Calculated properties

r2SCAN gives RuP4 (ruthenium tetraphosphide) [C2221] a ΔHf of -0.49 eV per atom. Experiment gives PuPt3 (Pm-3m) a volume of 17.32 Å³/atom (diffraction). HSE06 gives L12 PuPt3 (remark: doubtful) an average volume per atom of 17.5 Å³/atom.